DFT results

Task: estimate the GGA-PBEsol result for Ni$_2$Zn$_3$Zr (P6/mmm) (remark: without LO-TO splitting).
Answer: highest zone-center phonon 345 cm⁻¹

Q: What does PET-OMat-S (machine-learned potential) give for Si$_4$TaTiV$_2$ (Pmm2) (remark: without LO-TO splitting)?
A: The highest zone-center phonon is 425 cm⁻¹.

Q: What does SevenNet-l3i5 (machine-learned potential) give for Cs5AuO2Se (P4/mmm) (on the lattice of Cs5AuO2Te) (remark: without LO-TO splitting)?
A: The highest zone-center phonon is 525 cm⁻¹.

Q: What does SevenNet-0 (machine-learned potential) give for spinel MgO$_4$V$_2$ (uniaxial [001] strain of +0.8%) (remark: not the ground state; without LO-TO splitting)?
A: The highest zone-center phonon is 587 cm⁻¹.

Task: estimate the MACE-MPA-0+D3(BJ) (machine-learned potential) result for AsCoO$_4$ (C2/m) (pressurized to 4 GPa) (remark: without LO-TO splitting).
Answer: highest zone-center phonon 624 cm⁻¹

Q: What does r²SCAN give for monoclinic BaCO$_3$ (P2$_1$/m) (pressurized to 8 GPa) (remark: without LO-TO splitting)?
A: The highest zone-center phonon is 1481 cm⁻¹.
In the lab, BaCO3 (Pnma) at ambient pressure shows a highest zone-centre phonon of 1520 cm⁻¹ (unpolarised Raman).

Q: What does SevenNet-l3i5 (machine-learned potential) give for AgO$_2$Sr (P4/mmm) (remark: without LO-TO splitting)?
A: The highest zone-center phonon is 529 cm⁻¹.

Task: estimate the GGA-PBEsol result for ordered Cd$_{0.5}$Hg$_{0.25}$Mg$_{0.25}$Te (Pmm2) (remark: without LO-TO splitting).
Answer: highest zone-center phonon 251 cm⁻¹

Q: What does GGA-PBEsol give for LaIrPt (Imma) (remark: without LO-TO splitting)?
A: The highest zone-center phonon is 209 cm⁻¹.

Q: What does r²SCAN give for Mg$_2$Mn$_5$STe$_6$ (R3m) (in the unit cell of Mg$_2$Zn$_5$STe$_6$) (remark: without LO-TO splitting)?
A: The highest zone-center phonon is 398 cm⁻¹.

Q: What does PBE0-1/3+SOC give for RbBrF2 (P63/mmc) (remark: without LO-TO splitting)?
A: The highest zone-center phonon is 520 cm⁻¹.

Task: estimate the r2SCAN+D4 result for BC$_4$CuN$_4$ (P$\bar{4}$3m) (under biaxial strain of -2.4% in the (001) plane) (remark: without LO-TO splitting).
Answer: highest zone-center phonon 2323 cm⁻¹